Simulation summary

Task: estimate the linear response in PBEsol result for cubic triniobium tin.
Answer: electron-phonon coupling strength 1.66
In the lab, it shows an electron–phonon coupling constant of 1.17 (polycrystal, by McMillan's formula, McMillan equation).